Simulation summary

CrCs$_{2}$Cl$_{6}$ [Fm$\bar{3}$m] was studied in r2SCAN+U, where its theoretical density equals 3.25 g cm⁻³ and its energy relative to the most stable decomposition products equals 59 meV atom⁻¹. NaAuTe [P63/mmc] was studied in DFT-r2SCAN, where its heat of formation equals -0.6 eV atom⁻¹. Mn3Co4Sn [Im-3m] was studied in DFT-PBE, where its largest site-resolved magnetic moment equals 2.99 μ_B, its magnetisation μ$_{0M}$ equals 1.51 T, its abs((N_↑ − N_↓)/(N_↑ + N_↓)) at E$_{F}$ equals 92 % and its FM stabilisation energy against the most favourable competing order equals 80 meV per magnetic atom. Within DFT-r2SCAN, Zn$_{2}$CoMn$_{2}$ [I4/mmm] is found to have a largest site-resolved magnetic moment of 3.63 μ_B, a magnetisation μ$_{0M}$ of 0.00 T, an abs((N_↑ − N_↓)/(N_↑ + N_↓)) at E$_{F}$ of 0.0 % and a FM stabilisation energy against the most favourable competing order of -6 meV per magnetic atom. Within DFT-r2SCAN, BaMnSe$_{2}$O$_{8}$ [P321] is found to have a net magnetization of 0.0 μ_B/atom. Within r2SCAN+U, Cr$_{3}$Fe$_{3}$O$_{8}$ [P$\bar{4}$2m] is found to have a calculated E$_{g}$ (direct) of 1.87 eV. MnO(SO4) [Pnma] was studied in r2SCAN+U, where its bulk elastic modulus equals 95 GPa. Within DFT-PBEsol, hexagonal Sm5MgBi3 [No. 193] is found to have a f-electron excitation energy to the unoccupied bands in the Hubbard-I approximation of 5.3 eV. Within DFT-r2SCAN, SnPbSe$_{2}$ [R$\bar{3}$m] is found to have a calculated VBM–CBM gap of 0.1 eV. Within DFT (LDA), Ca(ClO$_{4}$)$_{2}$ (calcium perchlorate) [Fddd] (compare: mixture) is found to have a LDA equilibrium volume of 11.05 Å³ per atom and an E$_{f}$ (LDA) of -0.953 eV atom⁻¹. Measurements on Ca(ClO4)2 (Pbca) find a formation enthalpy of -176.09 kcal/mol (298 K). Measurements on Ca(ClO4)2 (Pbca) find a volume of 13.46 Å³/atom (295 K, diffraction). Fe$_{4}$CaSrAs$_{4}$ [Cmmm] was studied in DFT-r2SCAN, where its shear modulus equals 28 GPa and its elastic modulus (E) equals 74 GPa. thenardite (sodium sulfate) was studied in DFT-PBE, where its net magnetization equals 0.0 μ_B/atom. Within DFT-r2SCAN, TaSbO$_{4}$F$_{2}$ [I2$_{1}$2$_{1}$2$_{1}$] is found to have a calculated E$_{g}$ (direct) of 3.57 eV. Within DFT-HSE06, Ca$_{2}$C$_{3}$ [Pnnm] is found to have a calculated E$_{g}$ (direct) of 2.75 eV. Within DFT-HSE06, CsRbSe2 [P-62m] is found to have a calculated E$_{g}$ (direct) of 2.10 eV. Within r2SCAN+rVV10, NbHfSe$_{4}$ [R3m] is found to have a heat of formation of -1.2 eV atom⁻¹. BaNi2BeGe [Pnma] was studied in r2SCAN+rVV10, where its theoretical density equals 5.80 g cm⁻³, its energy relative to the most stable decomposition products equals 218 meV atom⁻¹, its E$_{coh}$ equals 4.29 eV atom⁻¹ and its DOS at E$_{F}$ equals 0.37 per eV per atom. Within DFT-PBE, Eu$_{2}$K$_{2}$OS$_{2}$ [I4/mmm] is found to have a largest site-resolved magnetic moment of 6.58 μ_B, a magnetisation μ$_{0M}$ of 0.88 T, an abs((N_↑ − N_↓)/(N_↑ + N_↓)) at E$_{F}$ of 88 % and a FM stabilisation energy against the most favourable competing order of 0.0 meV per magnetic atom. Within DFT-PBE, YOs4B4 [P42/n] (no spin) is found to have a mean atomic volume of 13 Å³ per atom. V$_{3}$Ca$_{2}$O$_{7}$ [P1] was studied in r2SCAN+U, where its largest site-resolved magnetic moment equals 1.48 μ_B, its magnetisation μ$_{0M}$ equals 0.39 T and its FM stabilisation energy against the most favourable competing order equals 7 meV per magnetic atom. CrSrHO$_{2}$ [Ama2] was studied in DFT-r2SCAN, where its theoretical density equals 4.90 g cm⁻³, its energy relative to the most stable decomposition products equals 23 meV atom⁻¹ and its E$_{coh}$ equals 4.77 eV atom⁻¹. Within DFT-r2SCAN, Be$_{2}$CaN$_{2}$ [P$\bar{3}$m1] is found to have a shear modulus of 147 GPa and an elastic modulus (E) of 339 GPa. antiperovskite Mg$_{3}$SbN was studied in DFT-r2SCAN, where its ν of the most intense IR absorption equals 458 cm^-1, its maximum IR mode intensity equals 2907 km/mol per formula unit, its total IR intensity per unit volume equals 62.61 km/mol per Å³, its fraction of the total IR intensity in the strongest line equals 57 % and its frequency of the highest optical mode at q = 0 neglecting LO–TO splitting equals 458 cm^-1. Within r2SCAN+U+rVV10, MoRbBr$_{3}$ [C2/c] is found to have a largest site-resolved magnetic moment of 2.94 μ_B, a magnetisation μ$_{0M}$ of 0.00 T and a FM stabilisation energy against the most favourable competing order of -47 meV per magnetic atom. Rh$_{4}$SrBaAs$_{4}$ [P4/mmm] was studied in DFT-r2SCAN, where its calculated VBM–CBM gap equals 0.0 eV. Within r2SCAN+rVV10, ZrCl$_{2}$ (zirconium dichloride) [P3m1] is found to have a theoretical density of 4.23 g cm⁻³, an energy relative to the most stable decomposition products of 116 meV atom⁻¹, an E$_{coh}$ of 4.79 eV atom⁻¹ and a DOS at E$_{F}$ of 0.27 per eV per atom. MnCoBa$_{2}$O$_{6}$ [C2/m] was studied in r2SCAN+U, where its net magnetization equals 0.0 μ_B/atom. BeOsGe [I4mm] was studied in DFT-r2SCAN, where its net magnetization equals 0.0 μ_B/atom. rutile-type iron(II) fluoride was studied in DFT-PBE, where its mean atomic volume equals 12 Å³ per atom. Experimentally, it has a volume of 12.17 Å³/atom (diffraction). Rh2O3(II)-type alumina was studied in DFT-r2SCAN, where its theoretical density equals 4.07 g cm⁻³, its energy relative to the most stable decomposition products equals 101 meV atom⁻¹ and its E$_{coh}$ equals 6.35 eV atom⁻¹. Experimentally, Al2O3 (phase not stated) has a density of 4 g/cm³ (300 K). Experimentally, Al2O3 (α, R-3c) has a cohesive energy of 3052 kJ/mol (0 K, from formation enthalpies). Within PBE0, WSrBa$_{2}$O$_{6}$ [C2/m] is found to have a calculated VBM–CBM gap of 5.1 eV. Al$_{2}$K$_{2}$As$_{2}$O$_{7}$ [P$\bar{3}$m1] was studied in DFT-r2SCAN, where its heat of formation equals -2.2 eV atom⁻¹.